Calculated properties

We ran r2SCAN on Na2O (Fm-3m) and found that its volume is 13.8 Å³/atom. Experiment gives it a volume of 14.25 Å³/atom (diffraction).